1. SrPbZr2O6 (space group P4/mmm): DFT (r2SCAN) lattice constant a 4.152 Å, lattice parameter c 8.309 Å, density 6.645 g/cm³, average nearest-neighbor distance 2.244 Å
2. yttrium scandium indium nitride (Y2ScInN4) (space group P2/m): DFT-PBEsol E_f -1.39 eV per atom
3. Nb6WC2N5 (space group P3m1), +0.5% biaxial strain in the (0001) plane: LAK N(E) within ~0.4 eV of EF 0.273 states/eV per atom
4. Mn2Co4SiSb (space group R-3m): rVV10 N(E) within ~0.2 eV of EF 0.322 states/eV per atom, spin polarization around the Fermi energy 63.35 %, maximum spin magnetic moment on a single atom 3.184 Bohr magnetons
5. cobalt palladium telluride (Co3PdTe4) (space group P2/m), -1.2% biaxial strain in the (100) plane: DFT-PBE (remark: doubtful) volume 18.5 Å³/atom
6. tungsten molybdenum telluride (WMoTe4) (space group Pmmn), +0.75% uniaxial strain along [001]: rVV10 lattice constant a 3.593 Å, unit cell dimension b 14.21 Å, lattice parameter c 6.281 Å, density 8.182 g/cm³, average nearest-neighbor distance 2.767 Å, shortest bond length from Mo to its first coordination sphere 2.765 Å
7. RuNbCN (space group P-6m2): DFT-PBEsol volume 11.8 Å³/atom
8. MnP-type CrP: RPBE N(E) within ~0.2 eV of EF 0.902 states/eV per atom
9. tungsten sulfide (WS2) (space group R-3m): AM05 N(E) within ~0.2 eV of EF 0.341 states/eV per atom, average Fermi velocity 4.568 10⁵ m/s
10. 15R-SiC: DFT (r2SCAN) direction-averaged optical dielectric constant 6.612, polarization-averaged long-wavelength refractive index 2.571, double refraction (ne − no) 0.043; vs observed: electronic permittivity = 6.52 (15R, in the basal plane, 300 K), refractive index = 2.69 (15R, at 589.5 nm, along c, 300 K); SiC (15-layer polytype, R3m): size of the birefringence = 0.0474 (doped, at 584 nm, interference fringes in a prism)
11. marcasite-type RuSb2: DFT-PBE (remark: without LO-TO splitting) highest optical phonon frequency at Γ 233 cm-1
12. potassium magnesium arsenide (KMgAs) (space group P4/nmm): PW91 Voigt–Reuss–Hill shear modulus 18.43 GPa, Hill Young's modulus EH 45.00 GPa, elastic stiffness constant C11 66.21 GPa, elastic stiffness constant C12 9.70 GPa, elastic stiffness constant C13 14.56 GPa
13. NbRu2Co3 (space group P3m1): DFT-PBEsol volume 12.6 Å³/atom
14. InGa4AlP6 (space group R3): GFN1-xTB (tight binding) elastic stiffness constant C44 29.50 GPa, Poisson's ratio (Voigt–Reuss–Hill average) 0.282, empirical-model Hv 5.503 GPa, polycrystalline longitudinal sound velocity 5.695 km/s, transverse sound velocity vt of the polycrystalline aggregate 3.139 km/s, elastic Debye temperature θD 367.9 K
15. Sn3GeSi2N8 (space group Pm): revPBE+D3(BJ) (remark: doubtful) mh* (harmonic average over directions) 1.958 m_e
16. In2Ga6Se5S3 (space group P3m1), -2.25% biaxial strain in the (0001) plane: r²SCAN+D3(BJ) lattice strain Δd/d0 of the (0001) planes 1.197 %
17. Mg3PAs (space group Cmme), -1.2% uniaxial strain along [001]: optB88-vdW (remark: doubtful: the cell isn't fully relaxed) uniaxial stress (tension positive) -0.990 GPa
18. SnSiGe2 (space group P3m1): PET-OMAD-S (machine-learned potential) min. optical phonon freq. at Γ (imag. as negative) 50.19 cm-1
19. Co3Fe2Ni5 (space group P4/mmm): SevenNet-0 (machine-learned potential) min. optical phonon freq. at Γ (imag. as negative) 84.32 cm-1
20. Ge3HfTi2O9 (space group P4/mmm): DFT-PBE me* 0.28 m_e
21. Hf2ZrTiO8 (space group Pm), -1.2% uniaxial strain along [001]: DFT-PBEsol total energy per atom referenced to zero strain 0.694 meV/atom, uniaxial stress (tension positive) -1.524 GPa
22. cerium copper tin hydride (CeCuSnH) (space group P-3m1): SevenNet-l3i5+D3(BJ) (machine-learned potential) min. optical phonon freq. at Γ (imag. as negative) 78.64 cm-1
23. bismuth sulfide (Bi2S3), 2D sheet, +1.5% uniaxial strain along a shortest lattice vector: DFT-PBEsol (remark: doubtful) mh* (harmonic average over directions) 1.644 m_e
24. zincblende SiSn: DFT-PBEsol Poisson's ratio (Voigt–Reuss–Hill average) 0.241, empirical-model Hv 5.822 GPa, polycrystalline longitudinal sound velocity 5.003 km/s, transverse sound velocity vt of the polycrystalline aggregate 2.921 km/s, elastic Debye temperature θD 321.6 K
25. lithium gold tantalum oxide (LiAuTa2O6) (space group R3): SevenNet-0+D3(BJ) (machine-learned potential) min. optical phonon freq. at Γ (imag. as negative) 37.56 cm-1
26. magnesium cadmium zinc oxide (Mg3CdZn4O8) (space group Pm): DFT (r2SCAN) volume 12.3 Å³/atom
27. H2CdO2, 2D sheet, +1% biaxial strain in its plane: PBEsol+SOC electron affinity 2.14 eV
28. KSn2I5 (space group I4/mcm): HSE06@PBE theoretical band-gap energy 2.11 eV
29. Au2Na (space group Fd-3m): DFT-PBE N(E) within ~0.2 eV of EF 0.245 states/eV per atom
30. NiAsSe (space group P213), at 4 GPa: DFT-PBE N(E) within ~0.4 eV of EF 0.478 states/eV per atom
31. KAgSnF6 (space group F-43m): PET-MAD-S 1.6 (machine-learned potential) Voigt–Reuss–Hill shear modulus 9.40 GPa, Hill Young's modulus EH 26.30 GPa, elastic stiffness constant C11 74.34 GPa, elastic stiffness constant C12 28.36 GPa, elastic stiffness constant C44 4.64 GPa, Poisson's ratio (Voigt–Reuss–Hill average) 0.400
32. Ti2Sn intermetallic (space group P63/mmc), +1% biaxial strain in the (0001) plane: DFT-PBEsol volume 18.0 Å³/atom; vs observed: unstrained Ti2Sn (P63/mmc): volume = 17.81 Å³/atom (diffraction)